DFT results

Within GGA-PBEsol, BaHfO2 (#160) is found to have an average volume per atom of 19.7 Å^3/atom. A sheet of TaMoSe4 was studied in GGA-PBEsol, where its density of states within about 0.2 eV of the Fermi energy equals 0.601 states/eV per atom. Within PET-MAD-S 1.6 (machine-learned potential), CNNbTa (#156) (remark: without LO-TO splitting) is found to have a top zone-centre optical mode of 703 cm^-1. Measurements on Ga0.75Al0.25As (alloy, F-43m) find a band gap of 1.81 eV (film, 300 K, direct, reflectivity). Within HSE06@PBE, ordered Ga0.75Al0.25As (#25) is found to have a calculated lowest direct band-gap energy E_dir of 1.559 eV. Within GGA-PBE, CuKS3Zr (#63) ((100) plane strained biaxially by -1%) is found to have a strain energy Es of 1.596 meV/atom and a mean in-plane stress (negative in compression) of -1.052 GPa. Within PET-OMat-S (machine-learned potential), Hf2ZrSnO8 (P1) (+2.4% uniaxial strain along [001], other dimensions held) is found to have a strain energy Es of 5.749 meV/atom and a stress along the uniaxial loading direction (positive for tension) of 6.152 GPa. MoO6V3 (#146) (uniaxial strain ε = +1.2% along [0001]) was studied in GGA-PBE (remark: doubtful), where its ⟨ε⊥⟩ equals -0.536 %. PRuSc (#189) ((0001) plane strained biaxially by +2%) was studied in GGA-PBE, where its average volume per atom equals 15.4 Å^3/atom. Cu3Ir (#12) was studied in r2SCAN meta-GGA, where its density of states within about 0.2 eV of the Fermi energy equals 0.640 states/eV per atom and its average vF equals 3.953 10⁵ m/s. SnSi2Ge3 (C222) (+2% biaxial strain in the (001) plane) was studied in HSE06@PBE, where its calculated Eg equals 0.60 eV. Experiment gives unstrained AgBr (Fm-3m) an electron mass of 0.215 m_e. rock-salt silver bromide (+1% biaxial (111) strain at constant perpendicular cell length) was studied in GFN1-xTB (tight binding), where its electron effective mass m* equals 0.63 m₀. Within GGA-PBE, AgO6ScTi2 (#121) is found to have a formation energy from the elements of -2.57 eV per atom. indium monosulfide (InS) (#186) was studied in rSCAN (remark: doubtful: it includes the strain energy of another functional's geometry), where its relative energy E_rel (reference: I4/mcm structure) equals 173.5 meV/atom. Within GGA-PBE, InLaLi2 (#225) (P = 0.5 GPa) is found to have a density of states within about 0.2 eV of the Fermi energy of 0.290 states/eV per atom and an average vF of 3.729 10⁵ m/s. Within GGA-PBE, CuInO (#93) is found to have a density of states within about 0.4 eV of the Fermi energy of 0.308 states/eV per atom. Within GGA-PBEsol, K2NaNb3O9 (#156) is found to have an average volume per atom of 12.7 Å^3/atom.